First-principles data

According to r²SCAN, Ge1 Hg1 N2 (space group P3m1, #156) (remark: doubtful: it includes the strain energy of another functional's geometry) has an E_f of 0.63 eV atom⁻¹.
At the PBE+D3(BJ) level, a sheet of Ta2SiS2 (two layers, parallel, S over Si) shows a lattice parameter a of 3.504 Å, a mean nearest-neighbour distance of 2.503 Å, a separation of the outermost nuclei along the surface normal of 14.50 Å and a distance between the centres of the two layers of 8.586 Å.
According to PET-OMat-S (machine-learned potential), As1 Os1 P1 (space group P2/m, #10) (m/n superlattice, m = 1, n = 1) has an E_f of -0.32 eV atom⁻¹.
According to DFT-LDA, Nb1 O8 Sc2 Ta1 (space group P-1, #2) (m/n superlattice, m = 2, n = 2) (remark: doubtful) has a mean nearest-neighbour distance of 1.922 Å.
According to EAM (force field), TiWCo4Al2 (space group P4/mmm) (1 + 1 superlattice) has an elastic modulus C11 of 201.1 GPa, an elastic modulus C12 of 31.71 GPa, an elastic modulus C13 of 116.5 GPa, an elastic modulus C33 of 194.0 GPa and an elastic modulus C44 of 70.38 GPa.
At the GGA-PBEsol level, smithsonite (ZnCO3) shows a V/N of 9.3 A^3/atom. Experiment gives it a volume of 9.39 Å³/atom (diffraction).
According to PET-OMat-S (machine-learned potential), Co1 Ge1 Ni1 Si1 (space group Pm, #6) (m/n superlattice, m = 1, n = 1) has an E_f of -0.37 eV atom⁻¹.
At the GGA-PBEsol level, As1 B1 In1 N1 (space group R3m, #160) shows a theoretical density of 6.031 g cm⁻³, a mean nearest-neighbour distance of 1.833 Å, a lattice parameter a of 3.451 Å, a cell parameter along the c axis of 17.19 Å and a mean As–neighbor distance (3 nearest neighbors) of 2.133 Å.
At the rVV10 level, a two-dimensional structure of Bi1 Sb1 Se2 Te1 (bilayer, parallel stacking, Se over Bi) shows a conduction band minimum below the vacuum level of 5.02 eV.
At the MACE-MPA-0 (machine-learned potential) level, Ag1 Li1 O6 Ta2 (space group R-3, #148) (m/n superlattice, m = 2, n = 2) shows a bulk modulus of 146 GPa.
At the GGA-PBE level, Hf1 N4 Ti2 Zr1 (space group Cm, #8) (m/n superlattice, m = 1, n = 1) shows a N(E) within ~0.4 eV of EF of 0.400 states/eV per atom.
At the PBEsol+D3(BJ) level, Al3 As2 Ga3 P4 (space group Cm, #8) (m/n superlattice, m = 1, n = 1) (remark: doubtful) shows an effective mass of electrons of 0.28 m_e.
At the HSE level, a two-dimensional structure of Bi1 Sb1 Se1 Te2 (bilayer, parallel stacking, Te over Se) shows a theoretical smallest direct gap of 0.759 eV.
At the TPSS level, Br1 Cs2 I1 (space group P4/mmm, #123) (m/n superlattice, m = 1, n = 1) shows a theoretical band-gap energy of 4.36 eV.
According to AM05, V2TaTiC4 (space group P2/c) (2 + 2 superlattice) (remark: doubtful: it includes the strain energy of another functional's geometry) has an E_f of -0.63 eV atom⁻¹.
At the PET-MAD-S 1.6 (machine-learned potential) level, Cd1 Hg2 S4 Zn1 (space group Pm, #6) (m/n superlattice, m = 1, n = 1) shows a V/N of 24.2 A^3/atom.